{"formula": "α-VO(SO4)", "sg": "P4/n", "xc": "the RPA on the volume (on r2SCAN's orbitals)", "V0 (RPA) [A^3/atom]": 11.38, "experiment": "volume = 11.48 Å³/atom (diffraction)"}